At the PET-OMat-S (machine-learned potential) level, BAlN2 in P3m1, no. 156 shows a volume of 8.3 Å³ per atom. At the DFT-PBE level, MgZnTi2O6 in Cm, no. 8 shows a volume of 12.0 Å³ per atom. According to DFT-PBEsol, GeSiO4 in Pmn21, no. 31 (+1.6% biaxial strain in the (001) plane) has a volume of 8.8 Å³ per atom. According to GFN1-xTB (tight binding), Ga2PAs in R3m, no. 160 has a volume of 23.2 Å³ per atom. At the DFT-PBEsol level, Hf2ZrNbSe8 in P-4m2, no. 115 shows a volume of 22.4 Å³ per atom. According to DFT-PBEsol, In2NSb in Cm, no. 8 (-2.4% uniaxial strain along [100]) has a volume of 22.9 Å³ per atom. According to DFT (LDA), Cd2Sn3O8 in C2/m has a volume of 13.2 Å³ per atom. At the PET-OMAD-S+D3(BJ) (machine-learned potential) level, Ga4Te3Se in P3m1, no. 156 shows a volume of 26.7 Å³ per atom. Experimentally, HfSiO4 (I41/amd) has a volume of 10.73 Å³/atom (diffraction). According to LDA+U, HfSiO4 in P63mc has a volume of 22.5 Å³ per atom. According to DFT-PBE, CdZnTe2 in P3m1, no. 156 (+0.5% biaxial strain in the (0001) plane) has a volume of 32.8 Å³ per atom. According to GFN1-xTB (tight binding), Al5PAs3Sb in Imm2, no. 44 (-1.2% biaxial strain in the (001) plane) has a volume of 22.0 Å³ per atom. At the DFT-PBEsol level, LaFeS3 in Pm-3m, no. 221 shows a volume of 18.3 Å³ per atom. According to PET-OMAD-S (machine-learned potential), SnGeSi2O8 in Immm, no. 71 (at 3 GPa) has a volume of 9.2 Å³ per atom. At the DFT-PBEsol level, Pb3F5I in Cmc21, no. 36 (at 1.5 GPa) shows a volume of 18.9 Å³ per atom. According to MACE-MPA-0 (machine-learned potential), Mg3ZnO4 in R3m, no. 160 (+2% biaxial strain in the (0001) plane) has a volume of 10.2 Å³ per atom. Experimentally, unstrained SrTiO3 (Pm-3m) has a volume of 11.91 Å³/atom (diffraction). According to PET-OMAD-S (machine-learned potential), tausonite (SrTiO3) (+4.5% biaxial strain in the (001) plane) has a volume of 12.6 Å³ per atom. As measured, unstrained V2O5 (Pmmn) has a volume of 12.65 Å³/atom (diffraction). At the DFT-r2SCAN level, orthorhombic V2O5 in Pmmn, no. 59 (-2.4% biaxial strain in the (001) plane) shows a volume of 12.6 Å³ per atom. At the DFT-r2SCAN level, Zr2Al in I4/mcm, no. 140 shows a volume of 21.0 Å³ per atom. At the DFT-PBEsol level, BiNbAs2I2 in Imm2, no. 44 shows a volume of 31.2 Å³ per atom. At the PET-OMat-S+D3(BJ) (machine-learned potential) level, In2GaAlN4 in Pc, no. 7 (-1.6% biaxial strain in the (001) plane) shows a volume of 12.8 Å³ per atom. According to AM05, Si5C3Ge2 in R3m (at 1.5 GPa) has a volume of 15.2 Å³ per atom. At the DFT-PBEsol level, KY2AgO4 in C2/m, no. 12 shows a volume of 14.8 Å³ per atom. According to EAM (force field), TiAl in P-6m2, no. 187 (-3% biaxial strain in the (0001) plane) has a volume of 16.8 Å³ per atom. According to Tersoff (force field), Ge2Si3 in R-3m (+4.5% biaxial strain in the (11-20) plane) has a volume of 22.4 Å³ per atom.